r²SCAN predicts that Pd16C [Im-3m] (remark: the magnetic order is undecided) has a magnetic moment of 0.17 Bohr magnetons per atom.
r²SCAN gives the V_O^0 defect in LiCuTa2O6 [R3] (oxygen chemical potential at its upper limit) a defect formation energy of 5.44 eV.
r2SCAN+rVV10 predicts that BiCoS [P2_13] has a ΔEf of -0.23 eV/atom.
r2SCAN+U predicts that the V_Ni^0 defect in LiNiBO3 [P-6] has a change in net spin moment caused by a single vacancy of -4 μB.
r2SCAN+rVV10 gives Ni2TiTe3(10-1) surface [P2_1/m] a work function φ of 4.86 eV.
the study of doping limits (r2SCAN, against HSE06's band edges) predicts that Ba2ZnN2 [I4/mmm] has a depth of the n-type pinning level below the bottom of the conduction band of -0.73 eV, a lowest Fermi level attainable by p-type doping, referenced to the VBM of 0.94 eV and a larger of the doping-limit offsets EC − E_lim(n) and E_lim(p) − EV of 0.94 eV.
r2SCAN+rVV10 predicts that Cu2HgSiSeS3 [Cm] has a mean atomic volume of 19.7 Å³/atom.
HSE06 predicts that wurtzite GaAs [P63mc] has a calculated Eg^dir of 1.35 eV. Experimentally, GaAs (zincblende, F-43m) has a band gap of 1.43 eV.
r²SCAN predicts that W7Mo24Cr [Fm-3m] has a magnetic moment of 0.00 Bohr magnetons per atom.
r2SCAN+rVV10 predicts that 4H-Ag has a mean atomic volume of 16.9 Å³/atom. Experiment gives it a volume of 18.04 Å³/atom (diffraction).
r²SCAN gives Fe3Pd4 [I4/mmm] a K0 of 172 GPa.
r²SCAN predicts that La3Al2O7 [I4/mmm] has a ΔEf of -3.48 eV/atom.